B<sub>6</sub>Na<sub>3</sub>O<sub>13</sub>V (P2<sub>1</sub>2<sub>1</sub>2<sub>1</sub>), geometry: r2SCAN / mTASK / theoretical band gap 4.55 eV
matlockite-type ClFSr (P4/nmm) / SCAN / atomic volume 19.4 Å³/atom; vs expt.: volume 19.74 Å³/atom (diffraction)
chalcopyrite AgInSe<sub>2</sub> (I-42d), structure from r2SCAN with the rVV10 vdW correction / r²SCAN+rVV10 with independent particles and HSE06's gap (remark: at long wavelengths) / refractive index n 2.76 / refractive index anisotropy (Δn) 0.00514; vs expt.: refractive index 2.62 (chalcopyrite, at 10600 nm), size of the birefringence 0.003 (ne > no)
alpha-CuInSe<sub>2</sub> / BLYP / atomic volume 27.2 Å³/atom; vs expt.: volume 24.24 Å³/atom (diffraction)
chalcopyrite CuInS<sub>2</sub> / vdW-DF2 / atomic volume 23.9 Å³/atom; vs expt.: volume 21.04 Å³/atom (diffraction)
chalcopyrite AgAlTe<sub>2</sub> / DFT (r2SCAN) / atomic volume 30.7 Å³/atom; vs expt.: volume 29.31 Å³/atom (diffraction)
cubic Laves phase Al<sub>2</sub>Gd / PBE0 / formation energy from the elements -0.58 eV/atom
TeZn, structure from r2SCAN with the rVV10 vdW correction / QSGW / theoretical minimum direct energy gap 3.06 eV; vs expt.: band gap 2.26 eV (bulk)
zinc-blende AlP (F-43m) / AM05 / longitudinal sound speed 7.92 km/s / transverse sound velocity 4.45 km/s / Debye temperature θ<sub>D</sub> 534 K; vs expt.: Debye temperature 687 K (300 K)
chromite (Cr<sub>2</sub>FeO<sub>4</sub>) / DFT-PBE / lattice parameter along the a axis 8.378 Å; vs expt.: a = 8.361 Å (spinel)
francisite (BiClCu<sub>3</sub>O<sub>8</sub>Se<sub>2</sub>) / r²SCAN0 / theoretical minimum direct energy gap 4.77 eV
AuSc (Pm-3m) / BEEF-vdW / formation energy from the elements -0.76 eV/atom; vs expt.: formation enthalpy -152 kJ/mol, or -0.789 eV/atom
Br<sub>3</sub>Cr (R-3) / hybrid DFT (HSE06) / theoretical minimum direct energy gap 3.23 eV; vs expt.: optical gap 1.48 eV (1.6 K, photoluminescence)
GaHfPd<sub>2</sub> (Fm-3m) / vdW-DF-cx / atomic volume 16.0 Å³/atom
CdEuGeSe<sub>4</sub> (Ama2) / DFT-PBE / formation energy from the elements -0.88 eV/atom
FeNdO<sub>3</sub> perovskite / DFT-PBE / formation energy from the elements -2.35 eV/atom; vs expt.: formation enthalpy -1358 kJ/mol, or -2.814 eV/atom (298.15 K, solid-state electrochemical cells and DSC)
rhodochrosite (MnCO3) (R-3c) / PBE+U / spin contribution to the Mn magnetic moment 4.33 μB; vs expt.: ordered moment 5 μB (calcite, for Mn)
MgCr2O4 (Fd-3m) / r²SCANh / theoretical minimum direct energy gap 4.20 eV; vs expt.: MgCr2O4 (Fd-3m): band gap 2.98 eV (nanostructure)
H<sub>3</sub>O<sub>4</sub>P (P2<sub>1</sub>/c) / optB88-vdW / atomic volume 9.8 Å³/atom; vs expt.: volume 9.12 Å³/atom (295 K, diffraction)
InI (Cmcm) / DFT (LDA) / static k value 41.5; vs expt.: static permittivity 25.7
HgIn<sub>2</sub>Te<sub>4</sub> (I-42m) / PBE+D3 / modulus of elasticity in shear (isotropic) 14.6 GPa / Young's modulus of a randomly oriented polycrystal 37.6 GPa / isotropic Poisson ratio ν 0.286 / C11 42.0 GPa / C12 27.4 GPa / C13 21.7 GPa; vs expt.: C11 43.1 GPa (defect stannite, single crystal, 77 K, ultrasonic), C12 25.4 GPa (defect stannite, single crystal, 77 K, ultrasonic), C13 21.8 GPa (defect stannite, single crystal, 77 K or room temperature, ultrasonic pulse superposition)
CdMoTeO6 (cadmium telluromolybdate) (P-42_1m) / PBE+U / formation energy from the elements -1.67 eV/atom
galena (PbS) (Fm-3m) / optB88-vdW / atomic volume 26.9 Å³/atom; vs expt.: volume 26.15 Å³/atom (diffraction)
trirutile CoO<sub>6</sub>Ta<sub>2</sub> / DFT-PBE / spin contribution to the Co magnetic moment 2.49 μB
B1 BrK / LAK / modulus of elasticity in shear (isotropic) 9.75 GPa / Young's modulus of a randomly oriented polycrystal 25.1 GPa / isotropic Poisson ratio ν 0.286 / C11 48.0 GPa / C12 5.3 GPa / C13 5.3 GPa; vs expt.: shear modulus 7.2 GPa (rocksalt), Young's modulus 26.9 GPa (cubic, single crystal), Poisson's ratio 0.276 (rock salt, single crystal, 300 K, Hill average of single-crystal constants, ultrasonic pulse), C11 34.68 GPa (cubic, single crystal, 298 K), C12 5.8 GPa (cubic, single crystal, 298 K)
BaGa<sub>4</sub>Se<sub>7</sub> (Pc), structure from r2SCAN with the rVV10 vdW correction / DD-r²SCANH with spin-orbit coupling / theoretical minimum direct energy gap 2.93 eV; vs expt.: band gap 2.64 eV
rutile-type F<sub>2</sub>Mn, geometry: r2SCAN+U / PBE0 / theoretical band gap 5.56 eV; vs expt.: band gap 9.0 eV (rutile)
CsLu7Se11 (Cmce) / hybrid DFT (HSE06) / atomic volume 29.0 Å³/atom; vs expt.: volume 28.19 Å³/atom (293 K, diffraction)
IrSe<sub>2</sub> (Pnma) / r²SCAN+D4 / lattice parameter along the a axis 21.053 Å / unit-cell parameter b 3.750 Å / cell length c 5.955 Å; vs expt.: a = 20.94, b = 3.74, c = 5.93 Å (diffraction, on the paper's own axes)
RbTi2(PO4)3 (R-3c) / PBE0 / C33 247 GPa / C44 87.9 GPa / C66 55.1 GPa
Cs<sub>2</sub>Ge<sub>3</sub>S<sub>8</sub>Zn (P2<sub>1</sub>/c) / vdW-DF-cx (remark: it relaxed far from the starting structure) / lattice parameter along the a axis 7.243 Å / unit-cell parameter b 16.940 Å / cell length c 14.933 Å / angle β between lattice vectors a and c 124.66 degrees
bcc K / optB86b-vdW / modulus of elasticity in shear (isotropic) 1.34 GPa / Young's modulus of a randomly oriented polycrystal 3.60 GPa / isotropic Poisson ratio ν 0.342 / C11 4.3 GPa / C12 3.5 GPa / C13 3.5 GPa; vs expt.: shear modulus 1.3 GPa (bcc), Young's modulus 3.6 GPa (bcc), Poisson's ratio 0.35 (bcc, polycrystal, derived from measured elastic moduli), C11 3.7 GPa (300 K), C12 3.14 GPa (A2, single crystal, 298 K, adiabatic)